Simulation summary

crystal; space group; system; functional; remark; result; expt.
Co12Hf2P7; #174; neutral cobalt-site vacancy (V(Co)) (site 4 of 4), 42-atom supercell; DFT (PBEsol); -; "electronic density of states near the Fermi level (within about 0.4 eV) 0.685 states/eV per atom; degree of spin polarisation around E_F -9.60 %; total spin moment per cell 6.401 μB; largest local spin magnetic moment μ_spin 0.739 μB"; -
CaCo4Sn6 (001); #121; 13.9 Å slab; r2SCAN+rVV10; -; surface energy per unit area 1.3 J/m^2; -
cubic strontium ferrate(IV); -; -; PBEsol+SOC; -; "electronic density of states near the Fermi level (within about 0.4 eV) 0.247 states/eV per atom; largest local spin magnetic moment μ_spin 2.770 μB; maximum absolute site-resolved orbital moment m_orb 0.019 μB"; ordered moment = 2.7 μB (cubic perovskite, for Fe, spiral order, near-stoichiometric oxygen)
PbS2SeSn2 (001); #36; 8.8 Å slab; DFT (r2SCAN); -; EA 3.6 eV; -
Al3V2 (100); #83; 9.0 Å slab; r2SCAN+rVV10; -; surface energy per unit area 2.4 J/m^2; -
Co4Fe2NiPd3; #1; -; DFT (PBEsol); -; magnetic moment 1.4 μ_B/atom; -
lead telluride; #194; -; N12; -; volume 35 Å³/atom; PbTe (Fm-3m): volume = 33.61 Å³/atom (298 K, diffraction)
Pb4SnZnTe6; P1; neutral Pb-on-Te antisite (next to 6 Pb), 36-atom cell, from the pure elements; DFT (PBEsol); -; formation enthalpy 2.1 eV; -
InRh4Se8 (001); #216; 5.3 Å slab; DFT (PBEsol); -; electronic density of states near the Fermi level (within about 0.2 eV) 0.619 states/eV per atom; -
HfNiGe; Pnma; (010) surface, 5.7 Å film; hybrid DFT (HSE06); -; E_vac − E_F 4.5 eV; -
Sr2Au3Ga4Bi; P-4m2; neutral Ga vacancy (site 2 of 3), 30-atom cell; v2-sregTM; -; electronic density of states near the Fermi level (within about 0.4 eV) 0.422 states/eV per atom; -
MgMoF6; C2/m; -; r2SCAN+D3(BJ)-ATM; -; "directionally averaged hole effective mass (harmonic mean) 6.545 m₀; largest local spin magnetic moment μ_spin 1.262 μB"; -
w-boron nitride; -; indium substitutional on boron (In(B)), 1/36 substitution; PET-MAD-S 1.6 (machine-learned potential); -; energy of substitution 9.3 eV; -
Co3Ge3PdSi (010); #8; 5.4 Å slab; hybrid DFT (HSE06); doubtful: it includes the strain energy of another functional's geometry; surface energy per unit area 1.5 J/m^2; -
AsGePZn (010); #9; 11.8 Å slab; r2SCAN+D3(BJ); -; surface energy per unit area 1.0 J/m^2; -
NiAl2O4; I41/amd; Sc substituting for Al, 1 in 8; LDA+SOC; -; "electronic density of states near the Fermi level (within about 0.4 eV) 0.447 states/eV per atom; total spin moment per cell 7.981 μB; largest local spin magnetic moment μ_spin 1.537 μB; maximum absolute site-resolved orbital moment m_orb 0.303 μB"; -